Simulation summary

compound; space group; system; theory; remark; result; measured
wurtzite ZnTe; -; at a pressure of 1 GPa; HSEsol; -; calculated minimum vertical band gap 2.227 eV; ZnTe (P63mc): band gap 2.3 eV (nanostructure, micro-photoluminescence of single nanowires at room temperature)
MgIn2Se4; I-4; -; DFT-LDA; -; formation energy from the elements -0.7 eV per atom; -
HfSiO4; Pnc2, no. 30; in the SiGeO4 lattice; DFT (PBEsol); without LO-TO splitting; highest Γ-point phonon frequency 1095 cm^-1; unstrained HfSiO4 (I41/amd): highest zone-centre phonon 1018 cm⁻¹ (Raman spectroscopy)
Na3IF2; P-3m1, no. 164; -; DFT (PBEsol); doubtful; hole eff. mass (directional harmonic avg.) 0.498 m_0; -
1T-SnSe2; -; [11-20]–[0001] shear strain: +3.38%; rVV10; doubtful: it relaxed to a cell whose proportions differ from the given one's by over 8%; "strain energy per atom 0.851 meV per atom; shear stress component 0.300 GPa"; -
Zr3Ca4O10; I4/mmm, no. 139; -; DFT (PBEsol); -; "lowest q = 0 optical phonon frequency ν_opt (minus sign if imaginary) -173.7 cm^-1; direction-averaged optical dielectric constant 4.504; directionally averaged long-wavelength refractive index 2.122; birefringence (ne − no) 0.024"; -
BiScO3; Cc, no. 9; biaxial ε∥ = -3%, (001) plane; DFT (PBEsol); without LO-TO splitting; highest Γ-point phonon frequency 672 cm^-1; -
CaGeN; P4/nmm, no. 129; uniaxially strained by +1% along [001]; HISS; -; "electronic DOS in a window of about ±0.2 eV centered on the Fermi energy 0.139 states/eV per atom; strain energy per atom 1.348 meV per atom; uniaxial stress (+ tensile, − compressive) 2.722 GPa"; -
In4PAsSb2; Pmm2; +1% biaxial strain in the (001) plane, other dimensions held; optPBE-vdW; -; "strain energy per atom 1.863 meV per atom; ⟨σ∥⟩ (tension positive) 0.905 GPa"; -
Sc4Sb3S; Cmmm; -; DFT-LDA; without LO-TO splitting; highest Γ-point phonon frequency 272 cm^-1; -
Sc2In2N; R-3m; -; r2SCAN meta-GGA; -; "electronic DOS in a window of about ±0.2 eV centered on the Fermi energy 0.547 states/eV per atom; ħω_p (directional average) 5.008 eV; free-carrier plasma energy in the ab plane 5.882 eV; intraband plasma frequency ωp (E ∥ c) 2.462 eV; orientationally averaged ρλ figure of merit 12.60 10⁻¹⁶ Ω m²; resistivity–mean free path product in the basal plane 9.433 10⁻¹⁶ Ω m²"; -
B1 HfN; -; +2% biaxial strain in (111), no Poisson relaxation; r²SCAN+D3(BJ)-ATM+SOC; -; "electronic DOS in a window of about ±0.2 eV centered on the Fermi energy 0.299 states/eV per atom; mean magnitude of the group velocity on the Fermi surface 10.74 10⁵ m/s; ħω_p (directional average) 8.920 eV; free-carrier plasma energy in the ab plane 8.919 eV; intraband plasma frequency ωp (E ∥ c) 8.923 eV; orientationally averaged ρλ figure of merit 7.028 10⁻¹⁶ Ω m²"; HfN (Fm-3m): plasma energy 7.3 eV (film, 295 K, Drude-Lorentz fit to published optical spectra), plasma energy 8.09 eV (film, 295 K, Drude-Lorentz fit to published optical spectra)
AlGa3Sb2As2; Fmm2, no. 42; -; r2SCAN meta-GGA; -; hole eff. mass (directional harmonic avg.) 0.110 m_0; -
Ba4SrTe5; R-3m; -; HSE06 hybrid DFT; -; calculated electronic band gap 2.3 eV; -
chalcopyrite ZnGeSb2; I-42d, no. 122; biaxial ε∥ = -1.5%, (001) plane; r2SCAN meta-GGA; -; calculated electronic band gap 0.2 eV; -
CuZnInSe3; Cm; -; r2SCAN meta-GGA; -; "ρ_calc 5.554 g/cm³; average nearest-neighbor distance 2.448 Å; cell parameter a 13.51 Å; length of lattice vector b 4.090 Å; cell length c 5.745 Å; lattice angle β of the conventional cell 115.1 degrees"; -
NbTiSSe3; P3m1; -; r²SCAN+D3(BJ); -; calculated electronic band gap 0.0 eV; -
CsCd2; Imma; -; PET-OMat-S (machine-learned potential); -; "G_VRH 2.59 GPa; Hill Young's modulus EH 7.20 GPa; Poisson's ratio from the Hill-averaged bulk and shear moduli 0.390; longitudinal acoustic velocity (polycrystalline average) 1.708 km s⁻¹; transverse acoustic velocity vT in polycrystalline form 0.725 km s⁻¹; θD^el 71.24 K"; -
MgScSe2; P4/mmm; -; MS1; -; formation energy from the elements -1.4 eV per atom; -
Ga5RuSc; P4/mmm, no. 123; -; HISS; without LO-TO splitting; highest Γ-point phonon frequency 286 cm^-1; -
Sr2Ba4Te5S; Cm, no. 8; -; TM; doubtful: it includes the strain energy of another functional's geometry; mixing energy relative to Ba2SrS3 and Ba2SrTe3 in the P-3m1 structure 23.61 meV per atom; -
AlCuAuZr; F-43m, no. 216; -; r2SCAN meta-GGA; -; "ρ_calc 9.453 g/cm³; average nearest-neighbor distance 2.785 Å; cell parameter a 6.432 Å; average distance from the Au site to its 8 nearest neighbors 2.785 Å"; -
V4N2PAs; P-6m2, no. 187; -; DFT (PBEsol); -; calculated electronic band gap 0.0 eV; -
CuAuAl2O4; P-6m2; 1 + 1 superlattice; DFT (PBEsol); -; calculated electronic band gap 1.1 eV; -
B2AlInPAs3; Cm; -; HSE06 hybrid DFT; -; formation energy from the elements 0.0 eV per atom; -
LiRbSe; P4/nmm, no. 129; -; PET-OMat-S (machine-learned potential); -; ω_max(Γ) of the simulation cell 339.0 cm^-1; -
AuKH2; R-3m, no. 166; -; PBEsol+D3; -; formation energy from the elements -0.1 eV per atom; -
Al3InNSb3; R3m, no. 160; -; DFT-LDA; doubtful: it includes the strain energy of another functional's geometry; formation energy from the elements -0.1 eV per atom; -
Hg2ZnS3; Cc, no. 9; -; HSE06 hybrid DFT; -; electron band mass 0.11 m_0; -
InCu2Rh; I-4m2, no. 119; -; MACE-MPA-0 (machine-learned potential); -; volume 15 Å^3/atom; -
ThNF; R-3m, no. 166; +2.25% biaxial strain in (0001), no Poisson relaxation; DFT (PBEsol); without LO-TO splitting; highest Γ-point phonon frequency 561 cm^-1; -
AlIn3As3Sb; Pm, no. 6; -; DFT (PBEsol); without LO-TO splitting; highest Γ-point phonon frequency 322 cm^-1; -